Computed values

In the lab, TiSe2 (P-3m1) at ambient pressure shows a C11 of 120 GPa and a C12 of 42 GPa. HSE06+D3(BJ) predicts that 1T-TiSe2 (at a pressure of 0.5 GPa) has a DOS within ~0.2 eV of E_F of 0.145 states/eV per atom, an arithmetic mean of the Voigt and Reuss shear moduli of 38.87 GPa, a VRH Young's modulus of 92.74 GPa, a stiffness matrix element C11 of 137.0 GPa, a stiffness matrix element C12 of 28.58 GPa and a stiffness matrix element C13 of 18.77 GPa. PET-OMat-S (machine-learned potential) gives Sn5ZrN8 [R-3m, #166] (remark: without LO-TO splitting) a highest-frequency Γ mode without LO–TO splitting of 707 cm^-1. HSE06 hybrid DFT predicts that CrRbSe2O8 [P-3, #147] has a magnetic moment of 0.25 μ_B/atom. PET-OMat-S (machine-learned potential) gives Ni7Fe6Mn [P4/mmm, #123] (remark: without LO-TO splitting) a highest-frequency Γ mode without LO–TO splitting of 282 cm^-1.